rock-salt PbTe in Fm-3m / revPBE / average volume per atom: 36 Å³ per atom [experiment: volume = 33.73 Å³/atom (diffraction)]
tetragonal Hf₂Ti₃N₅ in No. 139, +0.75% [100] uniaxial strain / PBEsol / average volume per atom: 10 Å³ per atom
Co4B3 in C2/c / PET-OMat-S (machine-learned potential) / average volume per atom: 8 Å³ per atom
MnS in R-3m / vdW-DF-cx / average volume per atom: 16 Å³ per atom [experiment: MnS (F-43m): volume = 21.95 Å³/atom (diffraction)]
rhombohedral Mn₂PdCdSb₂ in No. 160 / PBEsol (remark: not the ground state) / average volume per atom: 21 Å³ per atom
CuPt-ordered Ga2AsSb in R3m / PBEsol / average volume per atom: 26 Å³ per atom
La2LuScO6 in Cm / PBE / average volume per atom: 16 Å³ per atom
trigonal Al₅GaP₆ in No. 157 / r²SCAN+D3(BJ)-ATM / average volume per atom: 20 Å³ per atom